CsCl-type LiCl was studied in PBE+D3, where its ΔE relative to the B1 phase equals 286.7 meV atom⁻¹. CsCl-type AgLa (Pm-3m, cubic) was studied in GGA-PBE, where its bulk modulus K equals 51 GPa. As measured, it has a bulk modulus of 48.9 GPa (270 K, from measured elastic constants). SnGe2SiO8 (Pmmm, orthorhombic) was studied in SevenNet-l3i5 (machine-learned potential), where its enthalpy of formation equals -1.8 eV/atom. alpha-CuInSe2 was studied in HSE06 hybrid DFT, where its calculated min. direct gap equals 0.737 eV. In experiments on it, the band gap is 1.0 eV (chalcopyrite, direct). Within r2SCAN meta-GGA, FeVOF5 (P31) is found to have a largest local magnetic moment (spin contribution) of 4.270 μB. A freestanding sheet of SnSe2 was studied in GGA-PBE, where its calculated min. direct gap equals 1.091 eV. GeSi3 (P3m1, trigonal) was studied in PET-OMat-S (machine-learned potential), where its average volume per atom equals 21 Å^3/atom. ZrTi3S4Se4 (P3m1) was studied in GGA-PBEsol (remark: doubtful: it includes the strain energy of another functional's geometry), where its enthalpy of formation equals -1.3 eV/atom. Sc2YN3 (I4/mmm, tetragonal) (on the lattice of Sc2InN3) was studied in PET-OMat-S (machine-learned potential), where its VRH shear modulus G equals 152.1 GPa, its E_VRH equals 368.7 GPa, its second-order elastic constant C11 equals 425.6 GPa, its second-order elastic constant C12 equals 130.2 GPa, its second-order elastic constant C13 equals 100.5 GPa and its second-order elastic constant C33 equals 409.8 GPa. In5S5Cl (P2_1/m, monoclinic) was studied in GGA-PBE (remark: doubtful: the k-points may have missed a band edge, or a crossing of bands), where its effective mass of electrons equals 0.44 m_e. CoNi3Cu2Sn2 (Pm, monoclinic) (+2.4% biaxial strain in the (010) plane) was studied in GGA-PBEsol, where its DOS within ~0.2 eV of E_F equals 0.742 states/eV per atom, its DOS spin polarization near E_F equals -15.96 %, its largest local magnetic moment (spin contribution) equals 0.496 μB, its energy relative to the unstrained structure equals 10.96 meV atom⁻¹ and its mean in-plane normal stress in the tension-positive convention equals 5.439 GPa. L12 Ni3Fe (Pm-3m) was studied in r2SCAN meta-GGA, where its net spin moment equals 1.3 Bohr magnetons per atom. When Ni3Fe (Pm-3m) is measured, the saturation moment per atom is 1.2 μB (Cu3Au type, ordered, approximate). Within r2SCAN meta-GGA, HfCoPt2Si4 (Pm, monoclinic) is found to have an average volume per atom of 15 Å^3/atom. Within r2SCAN meta-GGA, Ba2ScNbO6 (P4/mmm) (remark: doubtful: it includes the strain energy of another functional's geometry) is found to have an enthalpy of formation of -3.4 eV/atom. Within DFT-LDA, Fe3SO6 (R3) (at 15 GPa) (remark: doubtful: the smearing may have much effect on the result) is found to have a net spin moment of 0.4 Bohr magnetons per atom. CaInGe (P-62m, hexagonal) was studied in GGA-PBEsol, where its average volume per atom equals 24 Å^3/atom. berlinite-type GaPO4 (+3.6% biaxial strain in the (0001) plane) was studied in PET-OMat-S+D3(BJ) (machine-learned potential), where its energy relative to the unstrained structure equals 6.990 meV atom⁻¹ and its mean in-plane normal stress in the tension-positive convention equals 2.290 GPa. Within PET-MAD-S 1.6+D3(BJ) (machine-learned potential), InAl2N3 (P63mc) (+2.25% shear strain between [1-100] and [0001]) is found to have an energy relative to the unstrained structure of 1.465 meV atom⁻¹ and a τ of 1.727 GPa. Within GGA-PBEsol, Nb2MoWFe8 (P3m1, trigonal) (remark: doubtful) is found to have a calculated energy band gap of 0.0 eV. Ca2AuGe (Amm2, orthorhombic) was studied in GGA-PBEsol, where its calculated energy band gap equals 0.0 eV. HgMg3S2Se2 (Cmm2, orthorhombic) was studied in GGA-PBEsol, where its calculated min. direct gap equals 1.466 eV. ZrSi5C4Ge2 (Pmm2, orthorhombic) was studied in GGA-PBEsol (remark: doubtful: the average over energy may be far from the value at the Fermi level itself, and can even change the other way), where its DOS within ~0.4 eV of E_F equals 0.201 states/eV per atom. Li2TaNbO6 (Amm2) was studied in PBE0@PBE, where its calculated min. direct gap equals 6.192 eV. tetragonal perovskite BaTiO3 (-1% uniaxial strain along [001]) was studied in MACE-MPA-0 (machine-learned potential), where its average volume per atom equals 13 Å^3/atom. In the lab, unstrained BaTiO3 (P4mm) shows a volume of 12.81 Å³/atom (298 K, diffraction).